Pt7Au in Fm-3m / WC / formation enthalpy: 0.03 eV atom⁻¹
Y3GaO6 in No. 36, external pressure of 12 GPa / SCAN / calculated minimum direct band gap: 4.702 eV; vs experiment: Y3GaO6 (Cmc21) at ambient pressure: band gap = 5.49 eV (powder, UV-visible absorption)
InGaScAsS3 in No. 8 / LDA / E_mix (ref. Ga2ScAsS3 and In2ScAsS3, both Cm): 15.43 meV atom⁻¹
AgCuAl2Te4 in No. 82, under biaxial strain of +2% in the (100) plane / HSE / calculated bandgap: 1.93 eV
InGaAlAs3 in No. 25 / HSE / calculated minimum direct band gap: 1.327 eV
BaAuNiGa in No. 160 / GAM / formation enthalpy: -0.15 eV atom⁻¹
TiTaCr4 in F-43m / HSE / incompressibility: 255 GPa
PdNiSn in No. 129 / GGA-PBEsol / density of states within about 0.2 eV of the Fermi energy: 0.265 states/eV per atom / Drude ħω_p (rms average over x, y and z): 3.321 eV / intraband plasma energy for polarisation parallel to the basal plane: 3.459 eV / Drude plasma frequency for light polarized along c: 3.027 eV / ρ × λ (directional average): 23.71 10⁻¹⁶ Ω m² / ρλ figure of merit for basal-plane transport: 21.59 10⁻¹⁶ Ω m²
NaAgHgSiTe4 in No. 82 / HISS / calculated minimum direct band gap: 1.887 eV
Au3Ga3S3Te2Se in No. 157 / rVV10 / frequency of the lowest Γ-point optical mode (negative values denote imaginary frequencies): 31.73 1/cm
Y5Ga in P4/mmm / GGA-PBEsol / electrical resistivity at 300 K: 80.2 μΩ·cm
barium silicide (BaSi2) in No. 212, +2% (111) biaxial strain, out-of-plane dimension fixed / SG4 / strain energy per atom: 8.539 meV atom⁻¹ / average in-plane stress (σ_xx + σ_yy)/2 (tensile > 0): 2.729 GPa
Cs3RbTe2 in No. 115, under biaxial strain of -1.5% in the (001) plane / GGA-PBEsol / ε(0): 6.1
Ba3Ca in No. 225 / HSE (remark: doubtful) / mean Fermi velocity ⟨v_F⟩: 2.485 10⁵ m/s
titanium monoaluminide (TiAl) in No. 194 / r²SCAN / incompressibility: 113 GPa; vs experiment: TiAl (γ, P4/mmm): bulk modulus = 110 GPa (298 K)
RbAcSe2 in No. 194 / LDA / calculated minimum direct band gap: 2.551 eV
Gd2La2O3N in No. 6 / r²SCAN / cell volume per atom: 16.0 Å^3/atom
chalcopyrite zinc germanium dinitride, under biaxial strain of -0.5% in the (001) plane / GGA-PBEsol (remark: without LO-TO splitting) / highest optical phonon frequency at Γ: 749 1/cm; vs experiment: unstrained ZnGeN2 (Pna21): highest zone-centre phonon = 785.9 cm⁻¹ (single crystal, polarized micro-Raman)
Sr2CuSn3 in No. 8 / MACE-MPA-0 (machine-learned potential) / Voigt–Reuss–Hill shear modulus: 15.10 GPa / VRH Young's modulus: 39.94 GPa / Poisson's ratio (Hill): 0.322 / aggregate compressional wave velocity V_P: 3.127 km/s / aggregate shear-wave velocity V_S: 1.601 km/s / θ_D from elastic constants: 176.0 K
InSc2AlSb4 in No. 160 / HISS / calculated minimum direct band gap: 1.584 eV
WMoS4 in P-6m2, -3% uniaxial strain along [11-20] / PET-OMAD-S+D3(BJ) (machine-learned potential) / cell volume per atom: 16.1 Å^3/atom
MgCuInSn in No. 156 / GGA-PBEsol (remark: without LO-TO splitting) / highest optical phonon frequency at Γ: 223 1/cm
Ag2B2Te3Se in No. 5 / r²SCAN (remark: doubtful: the cell and its end members may not have kept one structure) / E_mix (ref. AgBSe2 and AgBTe2, both I-42d): 9.658 meV atom⁻¹
LaAuS2 in C2/m / LDA / frequency of the lowest Γ-point optical mode (negative values denote imaginary frequencies): 41.99 1/cm